Computed values

Measurements on GaN (hexagonal, P63mc) find a density of 6.1 g/cm³ (293 K). PBE gives GaN in No. 187 a density of 6.737 g/cm³, a mean distance to the nearest neighbour of 2.182 Å, a lattice constant a of 2.979 Å, a lattice constant c of 2.685 Å and a shortest distance from Ga to another atom of 2.182 Å. PBEsol gives MoBaS₃ in No. 194 a density of 4.977 g/cm³, a mean distance to the nearest neighbour of 2.603 Å, a lattice constant a of 6.641 Å, a lattice constant c of 5.756 Å and a mean distance from the Mo site to its 6 nearest neighbours of 2.424 Å. PBE predicts that MnFeCo2 in P4/mmm has a density of 8.143 g/cm³, a mean distance to the nearest neighbour of 2.464 Å, a lattice constant a of 2.855 Å, a lattice constant c of 5.718 Å and a mean distance from the Co site to its 12 nearest neighbours of 2.595 Å. In experiments on HgY (Pm-3m), a = 3.682 Å (CsCl type, 298 K). PBEsol predicts that HgY in No. 221 has a density of 9.754 g/cm³, a mean distance to the nearest neighbour of 3.175 Å, a lattice constant a of 3.666 Å and a mean distance from the Hg site to its 8 nearest neighbours of 3.175 Å. As measured, CdSnO3 (R-3) has a = 5.453, c = 14.96 Å. As measured, CdSnO3 (perovskite type, Pnma) has a density of 7.615 g/cm³ (X-ray cell volume). PBE predicts that ilmenite CdSnO3 in R-3 has a density of 6.850 g/cm³, a mean distance to the nearest neighbour of 2.115 Å, a lattice constant a of 5.546 Å, a lattice constant c of 15.24 Å and a mean distance from the Cd site to its 6 nearest neighbours of 2.380 Å. In the lab, NiSb (breithauptite, P63/mmc) shows a density of 8.23 g/cm³ (specific gravity). PBE gives NiSb in No. 225 a density of 8.257 g/cm³, a mean distance to the nearest neighbour of 2.628 Å, a lattice constant a of 5.255 Å and a shortest distance from Ni to another atom of 2.628 Å. Measurements on MnO (Fm-3m) find a density of 5.44 g/cm³ (manganosite) and a = 4.445 Å (NaCl type, defective or distorted structure). PBEsol predicts that rock salt MnO (remark: not the ground state) has a density of 5.766 g/cm³, a mean distance to the nearest neighbour of 2.170 Å, a lattice constant a of 4.339 Å and a mean distance from the Mn site to its 6 nearest neighbours of 2.170 Å. PBEsol gives Al₃TiNi₄ in No. 229 a density of 6.236 g/cm³, a mean distance to the nearest neighbour of 2.505 Å, a lattice constant a of 5.785 Å and a mean distance from the Ti site to its 8 nearest neighbours of 2.505 Å. PBEsol gives Ti₂Co in No. 225 a density of 5.501 g/cm³, a mean distance to the nearest neighbour of 2.475 Å, a lattice constant a of 5.716 Å and a mean distance from the Ti site to its 4 nearest neighbours of 2.475 Å. PBE+D3(BJ) predicts that AlB₃P₄ in No. 44 has a density of 2.242 g/cm³, a mean distance to the nearest neighbour of 1.912 Å, a lattice constant a of 3.341 Å, a lattice constant b of 13.57 Å, a lattice constant c of 5.987 Å and a mean distance from the P site to its first shell of neighbours of 1.914 Å. PBE+D3(BJ) predicts that NbYSe₄ in No. 187 has a density of 5.779 g/cm³, a mean distance to the nearest neighbour of 2.723 Å, a lattice constant a of 3.563 Å, a lattice constant c of 13.01 Å and a mean distance from the Y site to its 6 nearest neighbours of 2.816 Å. r2SCAN gives ScLiAg₂Cl₆ in No. 225 a density of 3.474 g/cm³, a mean distance to the nearest neighbour of 2.622 Å, a lattice constant a of 9.720 Å and a mean distance from the Ag site to its 12 nearest neighbours of 3.437 Å. PBEsol predicts that ScLaSi₂O₇ in No. 5 has a density of 4.186 g/cm³, a mean distance to the nearest neighbour of 1.738 Å, a lattice constant a of 6.916 Å, a lattice constant b of 8.779 Å, a lattice constant c of 4.674 Å and a β of the conventional cell of 100.3 °. PBE gives Mg2ScVO6 in Cc a density of 3.343 g/cm³, a mean distance to the nearest neighbour of 1.900 Å, a lattice constant a of 11.04 Å, a lattice constant b of 7.955 Å, a lattice constant c of 5.819 Å and a β of the conventional cell of 110.8 °. LDA predicts that RuAlLa₂Se₆ in No. 123 has a density of 6.500 g/cm³, a mean distance to the nearest neighbour of 2.594 Å, a lattice constant a of 4.794 Å, a lattice constant c of 9.779 Å and a mean distance from the Se site to its 2 nearest neighbours of 2.413 Å. In experiments on GaSe (P63/mmc), the density is 5.03 g/cm³ (hexagonal) and a = 3.759 Å (β (GaS type), β assignment uncertain). PBE+D3(BJ) gives β-GaSe in No. 194 (initial space group P63/mmc) a density of 5.028 g/cm³, a mean distance to the nearest neighbour of 2.459 Å, a lattice constant a of 3.770 Å, a lattice constant c of 15.96 Å and a shortest distance from Ga to another atom of 2.444 Å.